{"formula": "L12 CrPt3", "sg": "Pm-3m", "xc": "r²SCAN+rVV10", "mean atomic volume [Å^3/atom]": 14.6, "experiment": "volume = 14.52 Å³/atom (diffraction)"}
{"formula": "Ba2TaNb4O9", "sg": "P4/mmm, #123", "xc": "Eliashberg theory (on r²SCAN's linear response, with PBEsol's spin-orbit correction)", "γ (r2SCAN, with SOC correction if any) [mJ/(mol K²)]": 6.25, "anisotropic Migdal–Eliashberg critical temperature Tc (r²SCAN, SOC-corrected where applicable) [K]": 1.8, "EPC constant λ": 0.22, "r2SCAN superconducting transition temperature from isotropic Eliashberg theory including any spin-orbit correction [K]": 0.0, "r2SCAN λ⟨ω²⟩ with spin-orbit correction where applied [meV²]": 373, "Allen-Dynes logarithmic average frequency ωln (r2SCAN, any SOC correction included) [meV]": 32.5}
{"formula": "Cu2Mn3TiS8", "sg": "R-3m", "xc": "r2SCAN", "magnetization M [μ_B/atom]": 0.79}
{"formula": "CsCuMgS2", "sg": "I-4m2, #119", "case": "bands: r2scan, direction: fastest, kelvin: 300, field: 100, length: 50", "xc": "Monte Carlo on r²SCAN's valleys", "average electron velocity over the first 50 nm at 100 kV/cm [10⁷ cm/s]": 0.909, "μe along the field (Monte Carlo) [cm² V⁻¹ s⁻¹]": 110}
{"formula": "Cu2MgIn2S5", "sg": "Cm, #8", "xc": "Boltzmann equation in r²SCAN", "fraction of the phonon thermal conductivity carried by interband tunneling at 300 K (r2SCAN BTE) [%]": 2.64, "anisotropy factor κ_lat(max)/κ_lat(min) at T = 300 K from the BTE with the r2SCAN meta-GGA": 1.22, "minimum principal component of κph(300 K) from the BTE at the r²SCAN level [W/mK]": 5.11, "average phonon linewidth-to-frequency ratio at 300 K from the Boltzmann transport equation with r2SCAN [%]": 2.91, "lattice thermal conductivity (κxx + κyy + κzz)/3 at 300 K (r2SCAN, BTE) [W/mK]": 5.53}
{"formula": "cubic SrZrO3", "sg": "Pm-3m, #221", "xc": "r2SCAN", "mean atomic volume [Å^3/atom]": 14.3, "experiment": "SrZrO3 (Pnma): volume = 13.79 Å³/atom (diffraction)"}
{"formula": "Ag3AsSe4", "sg": "Pmn21, #31", "xc": "HSE06 with spin-orbit coupling where it matters, at 300 K", "HSE06 hole DOS mass [m0]": 1.53}
{"formula": "Sc5Pd2", "sg": "C2/c, #15", "xc": "r2SCAN", "remark": "the magnetic order is undecided", "magnetization M [μ_B/atom]": 0.21}
{"formula": "BaSe3", "sg": "P-421m, #113", "xc": "a calculation of effective masses (r²SCAN on HSE06's structure, without spin-orbit coupling)", "absolute CBM offset between spin channels [eV]": 0.00, "vertical energy gap from the conduction band edge to the next band up [eV]": 0.33, "minimum splitting between the top two valence bands near the VBM [eV]": 0.00, "mh* along the lightest direction [m0]": 1.96, "hole effective mass in the heaviest direction [m0]": 2.41, "energy separation between the VBM and the opposite-spin valence band edge [eV]": 0.00}
{"formula": "Pr6Ga11NbO28", "sg": "C2, #5", "xc": "r2SCAN", "remark": "4f levels left out", "calculated energy band gap [eV]": 3.97}
{"formula": "monoclinic LaNbO4", "xc": "HSEsol", "remark": "without LO-TO splitting", "highest-frequency Γ mode without LO–TO splitting [cm-1]": 825, "experiment": "highest zone-centre phonon = 803.4 cm⁻¹ (monoclinic fergusonite, powder, 300 K, Raman spectroscopy)"}
{"formula": "MgAl2S4", "sg": "Pnma, #62", "xc": "r2SCAN", "reflectance at a wavelength of 58.4 nm from time-dependent density functional theory [%]": 10.8, "reflectance at a wavelength of 30.4 nm from time-dependent density functional theory [%]": 0.22, "TDDFT absorption depth at 58.4 nm [nm]": 22.0, "TDDFT absorption depth at 30.4 nm [nm]": 376.6}
{"formula": "In3Se4", "sg": "R-3m", "xc": "PBEsol", "electron-phonon-coupling-weighted log-average phonon energy [meV]": 9.0, "London magnetic penetration depth of the defect-free crystal [nm]": 70, "intrinsic coherence length ξ0 [nm]": 2405, "electron–phonon coupling constant times mean square phonon energy [meV²]": 56}
{"formula": "K2Ni12As7", "sg": "P-6, #174", "case": "compare: mixture", "xc": "LDA", "LDA equilibrium volume [Å^3/atom]": 13.31, "formation energy in the local density approximation [eV per atom]": -0.325, "experiment": "volume = 13.72 Å³/atom (diffraction)"}
{"formula": "Na8Ag3", "sg": "R-3m, #166", "xc": "r²SCAN+rVV10", "magnetization M [μ_B/atom]": 0.00}
{"formula": "Zr2GeTe", "sg": "P63/mmc, #194", "case": "spin-unpolarized", "xc": "r2SCAN", "mean atomic volume [Å^3/atom]": 22.7}